Calculated properties

When Xe (Fm-3m) at ambient pressure is measured, the band gap is 9.28 eV (experimental value quoted from Haensel et al.). According to HSE06+D3, Xe in P63/mmc (at 8 GPa) has a calculated lowest direct band-gap energy E_dir of 7.976 eV.